First-principles data

r2SCAN+rVV10 with HSE06 band edges run on ZnMgSe2 (I-42d, No. 122), vacancy on the Se sublattice finished: number of singly occupied orbitals in the +2 charge state = 0.00, number of singly occupied orbitals in the 0 charge state = 0.00, number of singly occupied orbitals in the -1 charge state = 1
r2SCAN meta-GGA run on orthorhombic perovskite gadolinium orthogallate, neutral vacancy on the Gd sublattice, Gd-rich growth conditions finished: ΔEf without atomic relaxation = 15.15 eV, change in total magnetization = 6 μB
r2SCAN meta-GGA run on Zr3C2O(0 0 1) slab (C2/m, No. 12), terminated by 3 Zr over 3 C and, on the other side, terminated by CO2 over 3 Zr finished: average surface energy = 2.62 J/m², mean direction-averaged surface stress (tensile positive) = -0.8 N/m
r2SCAN meta-GGA run on CaIr2Si2 (I4/mmm), (101) surface, ending in half a plane of Ca over Ir finished: outward relaxation of surface Ca atoms relative to the slab center = -0.11 Å
r2SCAN meta-GGA run on MoTaC(1 1 0) slab (P4/nmm, No. 129), terminated by MoTaC over MoTaC finished: outward relaxation of surface Ta atoms relative to the slab center = -0.15 Å, outward relaxation of surface Mo atoms relative to the slab center = -0.06 Å, outward relaxation of surface C atoms relative to the slab center = 0.08 Å
HSE06 hybrid DFT run on TiGeO4 (P21/c), interstitial O (remark: further charges may be stable) finished: (0/-2) thermodynamic transition level above the valence band edge = 2.14 eV, (0/-2) thermodynamic transition level below the conduction band edge = 1.08 eV
HSE06 hybrid DFT run on rock salt sodium bromide(1 0 0) slab, terminated by NaBr over NaBr, from the bulk band edges finished: electron affinity χ = 1.54 eV; vs expt.: NaBr (Fm-3m): electron affinity = 0.4 eV (experimental parameter quoted from the review by Poole et al.)
HSE06 hybrid DFT run on 4H-carborundum, P-for-C substitution neighboring an As-for-Si substitution (remark: As_Si–P_C(0) can rearrange into a lower defect) finished: net spin magnetic moment ms at defect charge 0 = 0 μB
r2SCAN+rVV10 run on CdMgTe2(1 0 2) slab (I-42d, No. 122), terminated by CdMgTe2 over CdMgTe2 finished: γ_surf = 0.42 J/m²
r2SCAN+rVV10 run on cesium enneachlorodithallate(III) (R-3c, No. 167), (10-11) face, terminated by Cl (out of CsCl3) over CsCl2 (out of CsCl3) and Tl finished: outward relaxation of surface Cl atoms relative to the slab center = 0.02 Å
r2SCAN+rVV10 with HSE06 band edges run on Cd4TeSe3 (Pmm2, No. 25), Te-on-Cd antisite, 1a position with (x, y, z) = (0, 0, 0) finished: (+2/+1) thermodynamic transition level above the valence band edge = 0.24 eV, (+2/+1) thermodynamic transition level below the conduction band edge = 1.04 eV, (+1/0) thermodynamic transition level above the valence band edge = 0.59 eV, (+1/0) thermodynamic transition level below the conduction band edge = 0.69 eV
r2SCAN meta-GGA run on Co3Si (P63/mmc), (0001) surface, ending in Co3Si over Co3Si finished: γ_surf = 1.72 J/m²
r2SCAN meta-GGA run on HoPO4 (I41/amd), (110) surface, ending in 2 O over HoP finished: outward relaxation of surface O atoms relative to the slab center = 0.05 Å
r2SCAN+rVV10 run on Nb7S12 (C2/m, No. 12) finished: first-neighbor distance r(Nb–S) = 2.46 Å
r2SCAN meta-GGA run on RuGd3O7(1 0 1) slab (Cmcm, No. 63), terminated by half a plane of O over O and O finished: sphere-integrated magnetic moment of the topmost gadolinium atoms = 6.80 μB, sphere-integrated magnetic moment of the topmost ruthenium atoms = 1.39 μB
r2SCAN+rVV10 run on oxovanadium(V) phosphate (P4/nmm, No. 129) finished: layer height h from lowest to highest nucleus = 2.15 Å, single-layer strain on separation from the parent crystal = -0.5 %, repeat distance per layer in the bulk = 4.17 Å, min. interlayer contact length = 2.60 Å